Computed values

| Crystal | Symmetry | Case | Functional | Remark | Result | expt. |
|---|---|---|---|---|---|---|
| strontium gold germanide (SrAu<sub>3</sub>Ge) | C2/m | point defect V<sub>Ge</sub>[0], 30 atoms per supercell | HSE | - | electronic DOS in a window of about ±0.4 eV centered on the Fermi energy 0.308 states/eV per atom | - |
| 211 MAX phase V<sub>2</sub>AlC | - | point defect Ag<sub>Al</sub>, 1 out of 8 | PET-OMat-S (machine-learned potential) | - | substitution energy 1.28 eV | - |
| AuInSn intermetallic | F-43m | point defect Hg<sub>In</sub>, 1 out of 8 | HSE | doubtful | electronic DOS in a window of about ±0.4 eV centered on the Fermi energy 0.281 states/eV per atom | - |
| UFe4Sn2 | P42/mnm | - | LDA | doubtful | electronic DOS in a window of about ±0.4 eV centered on the Fermi energy 1.339 states/eV per atom; spin polarization near the Fermi level -38.77 %; maximum local spin moment 1.859 Bohr magnetons | - |
| trigonal Te | P3<sub>1</sub>21 | - | MS2 | doubtful: so small a gap may close between the k-points | calculated VBM–CBM gap 0.05 eV | band gap = 0.33 eV |
| zinc indium selenide (ZnIn<sub>2</sub>Se<sub>4</sub>) | I4<sub>1</sub>/amd | point defect Ag<sub>Zn</sub>, 1 out of 4 | HSE | doubtful: it includes the strain energy of another functional's geometry | substitution energy 1.89 eV | - |
| barium tantalum nitride (Ba<sub>2</sub>TaN<sub>3</sub>) | C2/c | point defect C<sub>N</sub> (site 1 of 4), 1 out of 12 | r2SCAN+D3(BJ)-ATM | - | total spin moment m<sub>s</sub> of the cell 1 Bohr magnetons; maximum local spin moment 0.375 Bohr magnetons | - |
| calcium palladium gold silicide (Ca<sub>2</sub>Pd<sub>3</sub>AuSi<sub>4</sub>) | P-4m2 | - | GGA-PBEsol | - | unit-cell parameter a 4.208 Å; unit-cell edge length c 9.829 Å | - |
| LuNiAl<sub>2</sub> intermetallic | Cmcm | (001) surface plane, 13.5 Å thick film | r²SCAN | - | E<sub>surf</sub> 1.97 J/m² | - |
| NbRhSi | Pnma | neutral Nb-on-Rh antisite, 24-atom cell, from the pure elements | PET-OMAD-S (machine-learned potential) | - | E<sub>f</sub> 1.80 eV | - |
| Ag<sub>2</sub>Cu<sub>2</sub>In intermetallic | R-3m | (11-20) surface plane, 10.1 Å thick film | GGA-PBEsol | - | electron work function 4.19 eV | - |
| TiCo<sub>8</sub> intermetallic | I4/mmm | - | r2SCAN+rVV10 | doubtful | electronic DOS in a window of about ±0.4 eV centered on the Fermi energy 0.781 states/eV per atom; spin polarization near the Fermi level -64.33 %; maximum local spin moment 1.784 Bohr magnetons | - |
| Bi<sub>2</sub>SO<sub>6</sub>(001) slab | C2/c | 11.7 Å thick film | HISS | - | calculated VBM–CBM gap 5.11 eV | - |
| SrSbO<sub>2</sub>Cl | P2<sub>1</sub>/m | - | HSE | - | mean atomic volume 21.6 Å3/atom | - |
| Ti<sub>6</sub>CoGa<sub>2</sub> intermetallic | P-62m | - | LDA | - | bulk modulus B<sub>0</sub> 146 GPa | - |
| Ge<sub>7</sub>Si<sub>5</sub> | Pm | point defect V<sub>Si</sub>[0] (site 2 of 5), 24 atoms per supercell | GFN1-xTB (tight binding) | - | calculated HOMO-LUMO gap 0.000 eV | - |